First-principles data

barium tantalum sulfide BaTa2S4 (Pmm2, orthorhombic) by HSE06 => calculated direct band gap 1.25 eV, calculated band gap in the presence of spin-orbit coupling 0.94 eV
chalcopyrite zinc tin diarsenide (I-42d, tetragonal) by HSE06 => calculated direct band gap 0.76 eV, calculated band gap in the presence of spin-orbit coupling 0.64 eV [measured: band gap = 0.7 eV, band gap = 0.7 eV (polycrystal, thermal gap from Arrhenius slope of high-temperature conductivity)]
sodium calcium antimonide NaCaSb (Pnma, orthorhombic) by HSE06+D3 => calculated direct band gap 1.76 eV, crystal density 3.78 g/cc, ΔE vs. competing phases -43 meV atom⁻¹
SnI2Cl6 (Imm2, orthorhombic) by HSE06 => calculated direct band gap 2.65 eV
Li2HCl (R-3m, rhombohedral) by r²SCAN => calculated direct band gap 4.66 eV
cesium barium iodide Cs4BaI6 (P4/mmm, tetragonal) by HSE06 => calculated direct band gap 4.16 eV
K2CuP (Cmcm) by r2SCAN+rVV10 => calculated direct band gap 1.36 eV
barium iridium phosphide BaIr2P2 (P3121, trigonal) by HSE06 => calculated direct band gap 0.50 eV
Zn2TiO4 (dizinc titanate) (Cc, monoclinic) by HSE06 => calculated direct band gap 3.77 eV [measured: Zn2TiO4 (cubic inverse spinel, Fd-3m): optical gap = 3.44 eV (direct Tauc plot, phase assigned within multiphase powder, diffuse reflectance Tauc plot)]
PbI2 (Pmma) by HSE06 => calculated direct band gap 2.61 eV [measured: PbI2 (P-3m1): band gap = 2.3 eV]
NaGeTaO5 (C2/c, monoclinic) by HSE06 => calculated direct band gap 5.16 eV, calculated band gap in the presence of spin-orbit coupling 5.14 eV
high-temperature barium metagermanate by HSE06 => calculated direct band gap 5.58 eV